Computed values

Q: What does r2SCAN+rVV10 give for CsSb3F10 (C2/m)?
A: The crystal density is 4.30 g cm⁻³, the formation energy ΔEcp relative to the most competing phases is 87 meV atom⁻¹ and the cohesive energy per atom is 3.85 eV atom⁻¹.

Task: estimate the r2SCAN+U result for RbCrICl2 (P42/mcm).
Answer: maximum on-site magnetic moment 3.57 μ_B, magnetization 0.00 T and energy of the lowest non-ferromagnetic order relative to the ferromagnetic state -11 meV per magnetic atom

Q: What does DFT-r2SCAN give for tetragonal LuThFe4P4 (#123)?
A: The crystal density is 8.84 g cm⁻³, the formation energy ΔEcp relative to the most competing phases is 48 meV atom⁻¹, the cohesive energy per atom is 5.11 eV atom⁻¹ and the density of states at the Fermi level is 0.40 per eV per atom.

Task: estimate the DFT-PBE result for monoclinic K2NaBiO4 (#13).
Answer: cell volume per atom 16 Å³/atom

Experiment gives VO (Fm-3m) a volume of 8.74 Å³/atom (diffraction).
Task: estimate the r2SCAN+U result for hexagonal VO (#187).
Answer: cell volume per atom 10 Å³/atom

Q: What does r2SCAN+U give for monoclinic Na3AgFe2O6 (#12)?
A: The magnetization M is 0.0 μ_B/atom.

Task: estimate the r2SCAN+rVV10 result for hexagonal IrSeCl (#186).
Answer: magnetization M 0.0 μ_B/atom

Task: estimate the DFT-r2SCAN result for cubic Na2LiAlH6 (#225).
Answer: compression modulus 37 GPa

Task: estimate the DFT-r2SCAN result for tetragonal Li2La2Ti3O10 (#139).
Answer: G 80 GPa and Young's modulus 199 GPa

Q: What does r2SCANh give for tetragonal Zn3SiSb2Te2 (#115)?
A: The cell volume per atom is 28 Å³/atom.

Q: What does DFT-PBE give for LaAsO3 (Pnma)?
A: The cell volume per atom is 15 Å³/atom.

Q: What does DFT-r2SCAN give for MnCrSbO6 (P-421m)?
A: The ΔEf is -2.0 eV atom⁻¹.

Measurements on Tm2S3 (phase not stated) find a density of 6.27 g/cm³ (pycnometry).
Q: What does DFT-r2SCAN give for rhombohedral Tm2S3 (#148)?
A: The crystal density is 5.75 g cm⁻³ and the formation energy ΔEcp relative to the most competing phases is 18 meV atom⁻¹.

Q: What does DFT-r2SCAN give for tetragonal HfTiMoN (#129)?
A: The magnetization M is 0.0 μ_B/atom.

Q: What does r2SCAN+rVV10 give for monoclinic BeP2O4F4 (#9)?
A: The cell volume per atom is 13 Å³/atom.

Q: What does r2SCAN+rVV10 give for rhombohedral La2CdS2I4 (#166)?
A: The crystal density is 4.94 g cm⁻³, the formation energy ΔEcp relative to the most competing phases is 31 meV atom⁻¹ and the cohesive energy per atom is 4.10 eV atom⁻¹.

Task: estimate the DFT-PBE result for hexagonal Li2Ga2PbSn (#186).
Answer: crystal density 5.79 g cm⁻³, formation energy ΔEcp relative to the most competing phases 46 meV atom⁻¹, cohesive energy per atom 2.61 eV atom⁻¹ and density of states at the Fermi level 0.164 per eV per atom

Q: What does r2SCAN+U give for rhombohedral CrF3 (#167)?
A: The magnetization M is 0.0 μ_B/atom.

Q: What does r2SCAN+rVV10 give for trigonal AgRhP2S6 (#163)?
A: The crystal density is 3.83 g cm⁻³ and the cohesive energy per atom is 3.81 eV atom⁻¹.

Task: estimate the DFT-r2SCAN result for cubic VTcOsGe (#216).
Answer: ΔEf -0.3 eV atom⁻¹

Q: What does DFT-r2SCAN give for PtI3Cl (Cc)?
A: The magnetization M is 0.0 μ_B/atom.

Q: What does r2SCAN+rVV10 give for monoclinic Li2YVN3 (#12)?
A: The cell volume per atom is 12 Å³/atom.

Q: What does DFT-r2SCAN give for hexagonal La3HfGe2As3 (#193)?
A: The compression modulus is 70 GPa.

In the lab, YbCrO3 (Pnma) shows an ordered moment of 2.8 μB (orthorhombic perovskite, for Cr, neutron diffraction).
Q: What does r2SCAN+U give for orthorhombic perovskite YbCrO3?
A: The maximum on-site magnetic moment is 2.33 μ_B and the magnetization is 0.00 T.

Q: What does DFT-r2SCAN give for tetragonal Hf2Ta3C5 (#139)?
A: The cell volume per atom is 12 Å³/atom.

Q: What does DFT-r2SCAN give for trigonal KAgPdF6 (#149)?
A: The cell volume per atom is 17 Å³/atom.

Q: What does DFT-PBE give for orthorhombic Gd3AlO6 (#36)?
A: The cell volume per atom is 14 Å³/atom.

Task: estimate the r2SCAN+rVV10 result for rhombohedral BeZr6I12 (#148).
Answer: cell volume per atom 33 Å³/atom

Measurements on CoAl2O4 (Fd-3m) find an ordered moment of 2.4 μB (spinel, powder, for Co, 1.6 K, zero-field 59Co NMR with measured hyperfine coupling).
Task: estimate the r2SCAN+U result for CoAl2O4 (Fd-3m).
Answer: maximum on-site magnetic moment 2.50 μ_B, magnetization 0.00 T and energy of the lowest non-ferromagnetic order relative to the ferromagnetic state -11 meV per magnetic atom

Task: estimate the DFT-r2SCAN result for tetragonal Cu2MgO4 (#84).
Answer: cell volume per atom 12 Å³/atom

Q: What does DFT-r2SCAN give for monoclinic LiCrHfSe4 (#10)?
A: The ΔEf is -1.3 eV atom⁻¹.

Q: What does DFT-r2SCAN give for tetragonal K2IrO4 (#139) (remark: the magnetic order is undecided)?
A: The maximum on-site magnetic moment is 0.76 μ_B, the magnetization is 0.27 T, the absolute value of the spin polarization at EF is 76 % and the energy of the lowest non-ferromagnetic order relative to the ferromagnetic state is 0.0 meV per magnetic atom.